Calculated properties

Compound & Symmetry & Case & expt. & Method & Remark & Result \\
\hline
In2NAs & P-4m2 & on the lattice of In2NP & - & PET-MAD-S 1.6 (machine-learned potential) & - & bulk modulus 110 GPa \\
monoclinic Li$_2$Pd$_2$PtSN$_8$ & C2/m & - & - & PBE & - & volume 10.9 Å³ per atom \\
rhombohedral Zr$_3$CN & R3c & ε$_{biax}$ = +2% in the (10-10) plane & - & LDA & - & density of states within about 0.2 eV of the Fermi level 0.747 states/eV per atom; energy relative to the unstrained cell 12.13 meV/atom; mean in-plane stress, positive in tension 6.731 GPa \\
orthorhombic La$_3$TaO$_7$ & Cmmm & ε$_{biax}$ = -0.5% in the (001) plane & - & PBE & doubtful & electron effective mass 0.90 electron masses \\
Mo2SSe2Te & P3m1 & P3m1 order with 4% unlike pairs & - & PBE+D3(BJ) & - & volume 20.0 Å³ per atom \\
rhombohedral Ba$_2$CuO$_2$Cl & R-3m & ε$_{biax}$ = -1% in the (0001) plane & - & PBEsol & - & static dielectric constant 8.7 \\
rhombohedral ordered HgSe$_{0.25}$Te$_{0.75}$ & R-3m & - & - & PBEsol & - & lowest optical phonon at the zone centre (negative if imaginary) 35.50 cm⁻¹ \\
orthorhombic ordered Hf$_{0.5}$Zr$_{0.5}$Sn$_{0.5}$Si$_{0.5}$O$_4$ & Pmmm & - & - & HSE06@PBE & - & computed smallest direct gap 3.652 eV \\
sinoite (disilicon dinitride oxide) & - & ε$_{biax}$ = -1.5% in the (010) plane & - & HSE06 & - & computed band gap 6.70 eV \\
BaAl2ZrO6 & I-42m & - & - & rigid-ion Morse (force field) & without LO-TO splitting & highest zone-center phonon 828 cm⁻¹ \\
monoclinic Hf$_5$Nb$_3$ & Pm & pressurized to 10 GPa & - & LDA & - & lattice constant a 5.302 Å; lattice constant b 2.833 Å; lattice constant c 9.689 Å; density 13.36 g/cm³; mean distance to the nearest neighbour 2.739 Å; shortest distance from Hf to its first shell of neighbours 2.704 Å \\
TaWS4 & P-6m2 & +1% biaxial strain in the (0001) plane & - & PBE+D3(BJ) & - & volume 18.4 Å³ per atom \\
GaS & P63/mmc & started as NiAs type & - & LDA & - & volume 17.2 Å³ per atom \\
KBi2 & Fd-3m & - & - & LDA+SOC & doubtful & density of states within about 0.2 eV of the Fermi level 0.503 states/eV per atom \\
trigonal In$_3$P$_2$As & P3m1 & ε$_{biax}$ = -1.5% in the (0001) plane & - & HSE06@PBE & - & computed smallest direct gap 1.088 eV \\
monoclinic Ni$_3$Ga$_4$ & C2/m & - & Ni3Ga4 (Ia-3d): volume = 13.27 Å³/atom (diffraction) & PET-OMat-S (machine-learned potential) & - & volume 14.6 Å³ per atom \\
NaCl-type gallium monotelluride & - & - & GaTe (C2/m): volume = 29.94 Å³/atom (diffraction) & PET-MAD-S 1.6 (machine-learned potential) & - & volume 25.2 Å³ per atom \\
monoclinic ordered Ga$_{0.75}$Al$_{0.25}$P$_{0.5}$As$_{0.5}$ & Cm & - & - & AM05 & - & computed smallest direct gap 1.020 eV \\
SrCaTi2O6 & I-42m & +1% uniaxial strain along [110] & - & CHGNet 0.3.0 (machine-learned potential) & - & energy relative to the unstrained cell 0.467 meV/atom; uniaxial stress, positive in tension 1.985 GPa \\
Heusler MnCo$_2$Ga & - & - & - & PBEsol & - & volume 11.3 Å³ per atom \\
monoclinic Sr$_2$ScNbO$_6$ & C2/c & - & - & PBEsol & - & mean distance from the Nb site to its 6 nearest neighbours 1.984 Å \\
hexagonal RbNbNCl & P-6m2 & - & - & PBEsol & - & density 5.486 g/cm³; mean distance to the nearest neighbour 2.476 Å; lattice constant a 3.159 Å; lattice constant c 15.96 Å; mean distance from the Rb site to its 3 nearest neighbours 2.735 Å \\
B2 nickel monoaluminide & - & under uniaxial strain of -1.6% in the [001] direction & unstrained NiAl (Pm-3m): volume = 11.96 Å³/atom (diffraction) & EAM (force field) & - & volume 11.3 Å³ per atom \\
LiNb2O5 & Cmcm & on the lattice of LiV2O5 & - & r2SCAN & - & density of states within about 0.4 eV of the Fermi level 0.211 states/eV per atom \\
orthorhombic Sr$_2$BiTaO$_6$ & Amm2 & ε$_{biax}$ = -1% in the (010) plane & - & PBEsol & - & longest distance from Bi to its first shell of neighbours 2.324 Å; strain normal to the (010) plane 0.951 % \\
hexagonal HfC$_2$ & P6/mmm & - & - & PBE & - & density 11.62 g/cm³; mean distance to the nearest neighbour 2.061 Å; lattice constant a 3.226 Å; lattice constant c 3.212 Å; mean distance from the C site to its 3 nearest neighbours 1.862 Å \\
cubic manganese disulphide (MnS$_2$) & Fd-3m & ferromagnetic (001) planes stacked antiferromagnetically & MnS2 (Pa-3): volume = 18.76 Å³/atom (diffraction) & PBE & - & volume 18.4 Å³ per atom \\
GeSnO4 & Cmmm & - & - & SevenNet-l3i5 (machine-learned potential) & - & lowest optical phonon at the zone centre (negative if imaginary) 122.5 cm⁻¹ \\
Re2SeTe3 & P3m1 & at 6 GPa & - & PBE+D3(BJ) & - & density of states within about 0.2 eV of the Fermi level 0.682 states/eV per atom \\
hexagonal ordered Pt$_2$Ge$_{0.5}$Si$_{0.5}$ & P-6m2 & lattice fixed to that of Co$_4$GeSi & - & PBEsol & - & density of states within about 0.2 eV of the Fermi level 0.381 states/eV per atom \\
orthorhombic CsNiBO$_3$ & P2$_1$2$_1$2$_1$ & - & - & PBE+U & - & lattice constant a 7.155 Å; lattice constant b 7.168 Å; lattice constant c 7.173 Å \\
SnBiSbTe$_4$ & - & 2D slab, +3% equibiaxial in-plane strain & - & WC & - & computed smallest direct gap 0.735 eV \\